First-principles data

1. C6H4BrNO (No. 14), pressure: 4 GPa: SCAN0 theoretical electronic band gap 4.8 eV
2. sodium hexafluorotitanate (No. 162), at the lattice parameters of Na2ZrF6: DD-r2SCANH theoretical electronic band gap 10.8 eV
3. Ca1 O6 Y2 Zr1 (No. 146): HSE06 theoretical electronic band gap 6.3 eV
4. Cu2 Pd3 (No. 166), at the lattice parameters of Ni3Cu2: HISS theoretical electronic band gap 0.0 eV
5. C12H12Br4CuN2 (No. 2), pressure: 2 GPa: N12 theoretical electronic band gap 0.0 eV
6. Pb2HgO2Cl2 (C2/m), +2.4% biaxial strain in the (010) plane, other dimensions held: DSH theoretical electronic band gap 4.1 eV
7. Ge4 Mn1 S5 (No. 79), ferromagnetic (110) sheets with alternating magnetization: HSE06 theoretical electronic band gap 1.0 eV
8. mercuric oxide (No. 186): TM theoretical electronic band gap 0.0 eV; vs experiment: HgO (Pnma): band gap = 1.9 eV (powder)
9. Cu3 Mo1 S4 (No. 44): PBEsol+DMFT theoretical electronic band gap 0.0 eV
10. Al5 As8 Ga3 (No. 25): M11 theoretical electronic band gap 5.7 eV
11. SrCaO2 (R-3m), +2% biaxial strain in the (0001) plane, other dimensions held: r2SCANh theoretical electronic band gap 4.7 eV
12. In1 O4 W1 (No. 164): DD-r2SCANH theoretical electronic band gap 6.5 eV